At the a learned potential, on a structure that the potential relaxed and DFT didn't level, orthorhombic Na2CaGeO4 (Pmn2_1) shows a volume by a learned potential, on a structure that it relaxed and DFT didn't of 14.72 Å³ per atom, a formation energy by a learned potential, on a structure that it relaxed and DFT didn't of -2.360 eV per atom and an energy above rivals by a learned potential, on a structure that it relaxed and DFT didn't of 37 meV per atom. According to a learned potential, on a structure that the potential relaxed and DFT didn't, trigonal ordered Ba0.5Sr0.5Sc2Au3Ge3 (P3) has a volume by a learned potential, on a structure that it relaxed and DFT didn't of 20.48 Å³ per atom, a formation energy by a learned potential, on a structure that it relaxed and DFT didn't of -0.660 eV per atom and an energy above rivals by a learned potential, on a structure that it relaxed and DFT didn't of 79 meV per atom. According to a learned potential, on a structure that the potential relaxed and DFT didn't, monoclinic HfSb2 (C2/m) has a volume by a learned potential, on a structure that it relaxed and DFT didn't of 24.05 Å³ per atom, a formation energy by a learned potential, on a structure that it relaxed and DFT didn't of -0.416 eV per atom and an energy above rivals by a learned potential, on a structure that it relaxed and DFT didn't of 142 meV per atom. As measured, HfSb2 (Pnnm) has a volume of 24.00 Å³/atom (diffraction). According to a learned potential, on a structure that the potential relaxed and DFT didn't, orthorhombic PdPtCdTl (Cmcm) has a volume by a learned potential, on a structure that it relaxed and DFT didn't of 17.88 Å³ per atom, a formation energy by a learned potential, on a structure that it relaxed and DFT didn't of -0.263 eV per atom and an energy above rivals by a learned potential, on a structure that it relaxed and DFT didn't of 71 meV per atom. At the a learned potential, on a structure that the potential relaxed and DFT didn't level, tetragonal Cu3Pb (P4/nmm) shows a volume by a learned potential, on a structure that it relaxed and DFT didn't of 16.36 Å³ per atom, a formation energy by a learned potential, on a structure that it relaxed and DFT didn't of 0.113 eV per atom and an energy above rivals by a learned potential, on a structure that it relaxed and DFT didn't of 113 meV per atom. At the a learned potential, on a structure that the potential relaxed and DFT didn't level, monoclinic CsScO2 (P2_1/m) shows a volume by a learned potential, on a structure that it relaxed and DFT didn't of 16.60 Å³ per atom, a formation energy by a learned potential, on a structure that it relaxed and DFT didn't of -2.930 eV per atom and an energy above rivals by a learned potential, on a structure that it relaxed and DFT didn't of 55 meV per atom. At the a learned potential, on a structure that the potential relaxed and DFT didn't level, tetragonal FePdAl2 (P4/mmm) shows a volume by a learned potential, on a structure that it relaxed and DFT didn't of 12.80 Å³ per atom, a formation energy by a learned potential, on a structure that it relaxed and DFT didn't of -0.591 eV per atom and an energy above rivals by a learned potential, on a structure that it relaxed and DFT didn't of 41 meV per atom. At the a learned potential, on a structure that the potential relaxed and DFT didn't level, rhombohedral Hf2GeTe2 (R-3m) shows a volume by a learned potential, on a structure that it relaxed and DFT didn't of 25.18 Å³ per atom, a formation energy by a learned potential, on a structure that it relaxed and DFT didn't of -0.872 eV per atom and an energy above rivals by a learned potential, on a structure that it relaxed and DFT didn't of 31 meV per atom. At the a learned potential, on a structure that the potential relaxed and DFT didn't level, orthorhombic Ba7Ti32TeO72 (Amm2) shows a volume by a learned potential, on a structure that it relaxed and DFT didn't of 12.31 Å³ per atom, a formation energy by a learned potential, on a structure that it relaxed and DFT didn't of -3.276 eV per atom and an energy above rivals by a learned potential, on a structure that it relaxed and DFT didn't of 20 meV per atom. At the a learned potential, on a structure that the potential relaxed and DFT didn't level, Ti4C2Bi3 (P21/m) shows a volume by a learned potential, on a structure that it relaxed and DFT didn't of 18.61 Å³ per atom, a formation energy by a learned potential, on a structure that it relaxed and DFT didn't of -0.522 eV per atom and an energy above rivals by a learned potential, on a structure that it relaxed and DFT didn't of 22 meV per atom. At the a learned potential, on a structure that the potential relaxed and DFT didn't level, trigonal CaY3Ni4 (P3m1) shows a volume by a learned potential, on a structure that it relaxed and DFT didn't of 23.03 Å³ per atom, a formation energy by a learned potential, on a structure that it relaxed and DFT didn't of -0.243 eV per atom and an energy above rivals by a learned potential, on a structure that it relaxed and DFT didn't of 139 meV per atom. According to a learned potential, on a structure that the potential relaxed and DFT didn't, NaZn5Ta5SO21 (P1) has a volume by a learned potential, on a structure that it relaxed and DFT didn't of 12.72 Å³ per atom, a formation energy by a learned potential, on a structure that it relaxed and DFT didn't of -2.426 eV per atom and an energy above rivals by a learned potential, on a structure that it relaxed and DFT didn't of 103 meV per atom. At the a learned potential, on a structure that the potential relaxed and DFT didn't level, trigonal KZr12B16Bi7 (P3m1) shows a volume by a learned potential, on a structure that it relaxed and DFT didn't of 16.45 Å³ per atom, a formation energy by a learned potential, on a structure that it relaxed and DFT didn't of -0.796 eV per atom and an energy above rivals by a learned potential, on a structure that it relaxed and DFT didn't of 67 meV per atom. According to a learned potential, on a structure that the potential relaxed and DFT didn't, tetragonal LaZr2RuSn (P4/nmm) has a volume by a learned potential, on a structure that it relaxed and DFT didn't of 24.06 Å³ per atom, a formation energy by a learned potential, on a structure that it relaxed and DFT didn't of -0.630 eV per atom and an energy above rivals by a learned potential, on a structure that it relaxed and DFT didn't of 66 meV per atom. According to a learned potential, on a structure that the potential relaxed and DFT didn't, Cu4O5 (C2/m) has a volume by a learned potential, on a structure that it relaxed and DFT didn't of 10.41 Å³ per atom, a formation energy by a learned potential, on a structure that it relaxed and DFT didn't of -0.550 eV per atom and an energy above rivals by a learned potential, on a structure that it relaxed and DFT didn't of 135 meV per atom. According to a learned potential, on a structure that the potential relaxed and DFT didn't, orthorhombic Y3NTe3 (Pnma) has a volume by a learned potential, on a structure that it relaxed and DFT didn't of 26.80 Å³ per atom, a formation energy by a learned potential, on a structure that it relaxed and DFT didn't of -1.712 eV per atom and an energy above rivals by a learned potential, on a structure that it relaxed and DFT didn't of 34 meV per atom. According to a learned potential, on a structure that the potential relaxed and DFT didn't, rhombohedral Ta6C3Te (R-3m) has a volume by a learned potential, on a structure that it relaxed and DFT didn't of 15.64 Å³ per atom, a formation energy by a learned potential, on a structure that it relaxed and DFT didn't of -0.320 eV per atom and an energy above rivals by a learned potential, on a structure that it relaxed and DFT didn't of 367 meV per atom. According to a learned potential, on a structure that the potential relaxed and DFT didn't, tetragonal Cu2MgCl4 (I-42m) has a volume by a learned potential, on a structure that it relaxed and DFT didn't of 22.17 Å³ per atom, a formation energy by a learned potential, on a structure that it relaxed and DFT didn't of -1.289 eV per atom and an energy above rivals by a learned potential, on a structure that it relaxed and DFT didn't of 48 meV per atom. According to a learned potential, on a structure that the potential relaxed and DFT didn't, hexagonal YIr3Si2 (P6/mmm) has a volume by a learned potential, on a structure that it relaxed and DFT didn't of 15.90 Å³ per atom, a formation energy by a learned potential, on a structure that it relaxed and DFT didn't of -0.929 eV per atom and an energy above rivals by a learned potential, on a structure that it relaxed and DFT didn't of 70 meV per atom. At the a learned potential, on a structure that the potential relaxed and DFT didn't level, tetragonal Zr3Si2Se3 (I4/mmm) shows a volume by a learned potential, on a structure that it relaxed and DFT didn't of 19.82 Å³ per atom, a formation energy by a learned potential, on a structure that it relaxed and DFT didn't of -1.191 eV per atom and an energy above rivals by a learned potential, on a structure that it relaxed and DFT didn't of 121 meV per atom. At the a learned potential, on a structure that the potential relaxed and DFT didn't level, monoclinic Ga9O11 (Pm) shows a volume by a learned potential, on a structure that it relaxed and DFT didn't of 11.83 Å³ per atom, a formation energy by a learned potential, on a structure that it relaxed and DFT didn't of -1.975 eV per atom and an energy above rivals by a learned potential, on a structure that it relaxed and DFT didn't of 116 meV per atom. According to a learned potential, on a structure that the potential relaxed and DFT didn't, Zn9Si (P-6m2) has a volume by a learned potential, on a structure that it relaxed and DFT didn't of 14.89 Å³ per atom, a formation energy by a learned potential, on a structure that it relaxed and DFT didn't of 0.080 eV per atom and an energy above rivals by a learned potential, on a structure that it relaxed and DFT didn't of 80 meV per atom. At the a learned potential, on a structure that the potential relaxed and DFT didn't level, Cd8Zn23InNTe31 (P1) shows a volume by a learned potential, on a structure that it relaxed and DFT didn't of 28.96 Å³ per atom, a formation energy by a learned potential, on a structure that it relaxed and DFT didn't of -0.531 eV per atom and an energy above rivals by a learned potential, on a structure that it relaxed and DFT didn't of 26 meV per atom. At the a learned potential, on a structure that the potential relaxed and DFT didn't level, rhombohedral NiCo3As4Te4 (R3) shows a volume by a learned potential, on a structure that it relaxed and DFT didn't of 17.85 Å³ per atom, a formation energy by a learned potential, on a structure that it relaxed and DFT didn't of -0.300 eV per atom and an energy above rivals by a learned potential, on a structure that it relaxed and DFT didn't of 36 meV per atom. At the a learned potential, on a structure that the potential relaxed and DFT didn't level, tetragonal La2YAl2N3 (I4/mmm) shows a volume by a learned potential, on a structure that it relaxed and DFT didn't of 17.04 Å³ per atom, a formation energy by a learned potential, on a structure that it relaxed and DFT didn't of -1.196 eV per atom and an energy above rivals by a learned potential, on a structure that it relaxed and DFT didn't of 178 meV per atom. According to a learned potential, on a structure that the potential relaxed and DFT didn't, LiLa2AsO6 (R-3) has a volume by a learned potential, on a structure that it relaxed and DFT didn't of 11.13 Å³ per atom, a formation energy by a learned potential, on a structure that it relaxed and DFT didn't of -2.977 eV per atom and an energy above rivals by a learned potential, on a structure that it relaxed and DFT didn't of -20 meV per atom. At the a learned potential, on a structure that the potential relaxed and DFT didn't level, Na3Mo3BiSbAs (P21/m) shows a volume by a learned potential, on a structure that it relaxed and DFT didn't of 22.59 Å³ per atom, a formation energy by a learned potential, on a structure that it relaxed and DFT didn't of -0.223 eV per atom and an energy above rivals by a learned potential, on a structure that it relaxed and DFT didn't of 105 meV per atom. According to a learned potential, on a structure that the potential relaxed and DFT didn't, monoclinic ordered Zr0.5Ti0.5Ge0.5Si1.5 (C2) has a volume by a learned potential, on a structure that it relaxed and DFT didn't of 15.63 Å³ per atom, a formation energy by a learned potential, on a structure that it relaxed and DFT didn't of -0.472 eV per atom and an energy above rivals by a learned potential, on a structure that it relaxed and DFT didn't of 101 meV per atom. At the a learned potential, on a structure that the potential relaxed and DFT didn't level, orthorhombic LiScMn2B8 (Pmc2_1) shows a volume by a learned potential, on a structure that it relaxed and DFT didn't of 8.57 Å³ per atom, a formation energy by a learned potential, on a structure that it relaxed and DFT didn't of -0.424 eV per atom and an energy above rivals by a learned potential, on a structure that it relaxed and DFT didn't of 72 meV per atom. According to a learned potential, on a structure that the potential relaxed and DFT didn't, cubic ReGe (P2_13) has a volume by a learned potential, on a structure that it relaxed and DFT didn't of 14.61 Å³ per atom, a formation energy by a learned potential, on a structure that it relaxed and DFT didn't of 0.095 eV per atom and an energy above rivals by a learned potential, on a structure that it relaxed and DFT didn't of 112 meV per atom. At the a learned potential, on a structure that the potential relaxed and DFT didn't level, Sr2MgCl6 (P-3) shows a volume by a learned potential, on a structure that it relaxed and DFT didn't of 23.16 Å³ per atom, a formation energy by a learned potential, on a structure that it relaxed and DFT didn't of -2.629 eV per atom and an energy above rivals by a learned potential, on a structure that it relaxed and DFT didn't of 45 meV per atom. At the a learned potential, on a structure that the potential relaxed and DFT didn't level, orthorhombic InVI3 (Cmcm) shows a volume by a learned potential, on a structure that it relaxed and DFT didn't of 32.88 Å³ per atom, a formation energy by a learned potential, on a structure that it relaxed and DFT didn't of -0.624 eV per atom and an energy above rivals by a learned potential, on a structure that it relaxed and DFT didn't of 34 meV per atom.